First-principles data

Pb3Hg2S3Te2 (space group R3m) by DFT (r2SCAN) → formation enthalpy -0.36 eV per atom
Mn2FeGe (space group F-43m) by PBEsol+SOC (remark: doubtful) → density of states within about 0.2 eV of the Fermi energy 0.474 states/eV per atom, largest local magnetic moment (spin contribution) 2.845 Bohr magnetons, largest orbital moment magnitude on any atom 0.023 Bohr magnetons
CuPdTi (space group I4mm), constrained to the HfPdCu lattice by WC → density of states within about 0.2 eV of the Fermi energy 0.662 states/eV per atom, mean Fermi speed 2.750 10⁵ m/s
TaCsN2 (space group I-42d) by DD-r2SCANH → calculated minimum direct band gap 3.555 eV [measured: TaCsN2 (Fd-3m): band gap = 2.2 eV (powder, diffuse reflectance)]
Rh4TiMg3 (space group P4/mmm) by DFT (r2SCAN) → lattice parameter along the a axis 4.339 Å, cell length c 6.202 Å, crystallographic density Dx 7.573 g cm⁻³, mean NN distance 2.653 Å
AlGaCu2O4 (space group Pmma) by r2SCAN+D3(BJ)-ATM → electron band mass 0.57 m_e
GaB3N4 (space group P-43m) by RPA@r2SCAN → formation enthalpy -0.79 eV per atom
Ca2GeAl (space group Cmcm) by MS-B86bl → formation enthalpy -0.39 eV per atom
PtFeRe (space group P3m1) by hybrid DFT (HSE06) (remark: not the ground state; doubtful) → V/N 14.3 Å3/atom
GePtS2Se2 (space group Imm2) by DFT (r2SCAN) → electron band mass 0.39 m_e
ZrTl2F6 (space group P-3m1), pressurized to 2.5 GPa by hybrid DFT (HSE06) → calculated bandgap 5.92 eV
Sc3Co2Ga (space group P4/mmm), -3.6% uniaxial strain along [001], other dimensions held by DFT (PBEsol) (remark: doubtful) → strain-induced change in total energy 10.27 meV/atom